First-principles data

With DFT (LDA), we obtain for the (10-10) surface plane of Hf2CN (space group No. 164) (11.0 Å slab) (remark: doubtful: it includes the strain energy of another functional's geometry) a surface formation energy of 3.08 J/m2.
Calculations on Al on the Ga site in indium gallium phosphide (In3GaP4) (space group No. 38) (1 in every 4 substituted) with DFT-PBEsol yield a computed largest gap near E_F of 0.689 eV and a computed ε(lowest unoccupied) − ε(highest occupied) of 0.689 eV. Experiment gives In0.75Ga0.25P (P63mc) a band gap of 1.6 eV (nanostructure, 10 K, photoluminescence assigned to band-to-band emission).
Calculations on the (110) surface plane of chalcopyrite GaCuSe2 (5.9 Å slab) with DFT-PBEsol yield an ionisation energy of 5.32 eV.
With DFT-r2SCAN, we obtain for the (110) surface plane of tetragonal VLaO4 (space group No. 141) (7.9 Å slab) an ionisation energy of 7.39 eV.
With RPBE, we obtain for Co (space group Fm-3m) a magnetization M of 1.60 Bohr magnetons per atom. In experiments on it, the saturation moment per atom is 1.7 μB (fcc, approximate value).
With MACE-MPA-0+D3(BJ) (machine-learned potential), we obtain for ZnNa2GeO4 (space group No. 12) a volume of 10.6 Å³/atom. When ZnNa2GeO4 (Pc) is measured, the volume is 13.26 Å³/atom (diffraction).
Calculations on a neutral Li-site vacancy in wurtzite LiBr (space group No. 186) (supercell size: 36 atoms) with optB88-vdW yield a total spin magnetic moment of the cell of 0.998 Bohr magnetons and a largest local magnetic moment (spin contribution) of 0.136 Bohr magnetons.
Calculations on an ultrathin sheet of titanium tin selenide (TiSnSe4) (space group No. 11) (layer number N = 1) with DFT (LDA) yield a formation energy from the elements of -0.67 eV atom⁻¹.
Calculations on a neutral Al vacancy (next to 8 Al and 4 Ni) in NiAl3 (space group Cmmm) (48-atom cell, Ni-rich) with PET-OMat-S (machine-learned potential) yield a defect formation energy of 0.33 eV.
With AM05, we obtain for a neutral Si vacancy (site 6 of 6) in Sn2Si3 (space group R3m) (30-atom cell) a density of states N(E) averaged over approximately E_F ± 0.4 eV of 0.198 states/eV per atom.
With vdW-DF-C09, we obtain for the (110) surface of vacancy-ordered double perovskite Cs2WCl6 (space group Fm-3m) (14.3 Å film) a computed electronic band gap of 0.00 eV.
With DFT-r2SCAN, we obtain for Hf3Ti2Ga3 (space group P63/mcm) (remark: doubtful: the average over energy may be far from the value at the Fermi level itself, and can even change the other way) a density of states N(E) averaged over approximately E_F ± 0.4 eV of 0.787 states/eV per atom.